DFT results

BaSb2O6 (P-31m), -1.2% biaxial strain in the (0001) plane
functional: r²SCAN
average volume per atom: 15.6 Å³/atom
experiment: unstrained BaSb2O6 (P-31m): volume = 15.59 Å³/atom (294 K, diffraction)

YBiCr2O6 (R3)
functional: PET-OMat-S (machine-learned potential)
second-order elastic constant C$_{44}$: 65.66 GPa

PZT 50/50 (P4/mmm, no. 123)
functional: revTPSS
hole effective mass m$_{h}$* harmonically averaged over directions: 0.414 m_0

chalcopyrite magnesium silicon nitride, +1.5% (001) biaxial strain
functional: GGA-PBE
average volume per atom: 10.9 Å³/atom

germanium monosulfide, 2D sheet, in-plane strain: -2.4%, biaxial
functional: GLLB-SC
computed band gap E$_{g}$: 2.75 eV

sillimanite (Al$_{2}$SiO$_{5}$), ε$_{biax}$ = +1.6% in the (100) plane, all other strains zero
functional: GGA-PBEsol
electron effective mass m*: 0.41 m_0

Sr$_{2}$HfTiO$_{6}$ (P4/mmm, no. 123)
functional: r²SCAN
a: 5.660 Å
unit-cell parameter c: 4.031 Å
calculated density: 6.399 g/cm³
mean NN distance: 2.145 Å

CuAgCl$_{2}$ (P-4m2, no. 115)
functional: GFN1-xTB (tight binding)
remark: doubtful: it relaxed to a cell whose proportions differ from the given one's by over 8%
computed band gap E$_{g}$: 1.75 eV

K$_{2}$TlFeF$_{6}$ (Fm-3m, no. 225)
functional: PBE+U
net magnetic moment μ: 0.00 Bohr magnetons per atom

cubic perovskite strontium titanate, constrained to the CaTiO$_{3}$ lattice
functional: GGA-PBEsol
bulk modulus B$_{0}$: 220 GPa
experiment: unstrained SrTiO3 (Pm-3m): bulk modulus = 176 GPa

NaCl-type mercury sulfide, pressurized to 6 GPa
functional: GGA-PBEsol
average volume per atom: 19.2 Å³/atom
experiment: HgS (F-43m) at ambient pressure: volume = 25.05 Å³/atom (diffraction)

FeCo2Ni (C2/m), +1.5% uniaxial strain along [010]
functional: PET-OMat-S (machine-learned potential)
average volume per atom: 11.1 Å³/atom

In$_{4}$Ga$_{4}$Se$_{6}$TeS (Amm2, no. 38), uniaxially strained by -1% along [010]
functional: PET-OMAD-S (machine-learned potential)
energy relative to the unstrained structure: 0.257 meV/atom
σ (uniaxial, tension positive): -0.352 GPa

TiZrO$_{4}$ (R-3m, no. 166), pressurized to 9 GPa
functional: SevenNet-0 (machine-learned potential)
average volume per atom: 10.0 Å³/atom

WMoN2 (P-3m1)
functional: rSCAN
remark: doubtful: it includes the strain energy of another functional's geometry
E$_{form}$: -0.42 eV atom⁻¹

MgCdIn4Te8 (F-43m)
functional: PET-OMAD-S (machine-learned potential)
average volume per atom: 32.5 Å³/atom

Tm3Fe2Zn2 (Pnma)
functional: GGA-PBE
E$_{form}$: -0.12 eV atom⁻¹

Na$_{2}$TaNbO$_{6}$ (P4/mmm, no. 123), -4.5% (001) biaxial strain
functional: GGA-PBEsol
average volume per atom: 11.4 Å³/atom

MgZnSSe (P3m1, no. 156), uniaxially strained by +0.8% along [0001]
functional: PET-OMAD-S (machine-learned potential)
energy relative to the unstrained structure: 0.343 meV/atom
σ (uniaxial, tension positive): 0.643 GPa

KLaTi$_{2}$O$_{6}$ (P4/mmm, no. 123), -2% (001) biaxial strain
functional: DFT-LDA
average volume per atom: 11.2 Å³/atom

YAg4In (F-43m), -0.5% biaxial strain in the (001) plane
functional: PET-MAD-S 1.6 (machine-learned potential)
energy relative to the unstrained structure: 0.364 meV/atom
average in-plane stress (σ$_{xx}$ + σ$_{yy}$)/2 (tensile > 0): -0.556 GPa

CdInAlO$_{4}$ (R3m, no. 160), -0.75% (0001) biaxial strain
functional: SevenNet-l3i5 (machine-learned potential)
energy relative to the unstrained structure: 0.979 meV/atom
average in-plane stress (σ$_{xx}$ + σ$_{yy}$)/2 (tensile > 0): -1.666 GPa

Sr2HfNbO6 (P4/mmm), +2.25% uniaxial strain along [001], other dimensions held
functional: PET-OMat-S (machine-learned potential)
energy relative to the unstrained structure: 6.703 meV/atom
σ (uniaxial, tension positive): 6.643 GPa

RuCoAl$_{2}$ (P4/mmm, no. 123)
functional: r²SCAN
frequency of the lowest Γ-point optical mode (negative values denote imaginary frequencies): 186.9 cm^-1

W4Mo3 (C2/m), -0.75% uniaxial strain along [001]
functional: GGA-PBEsol
a: 9.466 Å
b-axis length: 4.455 Å
unit-cell parameter c: 5.179 Å
calculated density: 15.63 g/cm³
mean NN distance: 2.708 Å
shortest W–X distance (X in the first shell): 2.709 Å

Co (Cmcm)
functional: GGA-PBEsol
electronic DOS in a window of about ±0.2 eV centered on the Fermi energy: 1.032 states/eV per atom
average Fermi velocity: 3.146 10⁵ m/s
near-E$_{F}$ spin polarization: -67.07 %
max. atomic spin moment m$_{s}$: 1.706 μB
energy per atom referenced to the I4/mmm structure: 176.7 meV/atom
experiment: Co (P63/mmc): ordered moment = 1.71 μB (powder, for Co)

NaTaO3 (Cmcm)
functional: GGA-PBE
remark: without LO-TO splitting
highest Γ-point phonon frequency: 874 cm^-1

Pt$_{2}$Pb$_{7}$Sn (Cm, no. 8), -0.5% (001) biaxial strain
functional: GGA-PBEsol
average volume per atom: 26.3 Å³/atom

HgZnSe$_{2}$ (P6$_{3}$mc, no. 186), P3m1 atomic arrangement with 50% mixed pairs
functional: PET-MAD-S 1.6 (machine-learned potential)
total energy with respect to the P3m1 configuration with 25% unlike-atom pairs: 0.519 meV/atom

Ga$_{3}$PAs$_{2}$ (Pmm2, no. 25), +3% (100) biaxial strain
functional: HSE06@PBE
computed direct band gap: 1.090 eV

Ni$_{2}$PAs (C2/m, no. 12), pressurized to 6 GPa
functional: GGA-PBEsol
a: 11.38 Å
b-axis length: 3.460 Å
unit-cell parameter c: 5.988 Å
calculated density: 7.354 g/cm³
mean NN distance: 2.274 Å
shortest Ni–X distance (X in the first shell): 2.230 Å

gamma′-tetracobalt nitride, constrained to the Mn$_{4}$N lattice
functional: r²SCAN
net magnetic moment μ: 1.42 Bohr magnetons per atom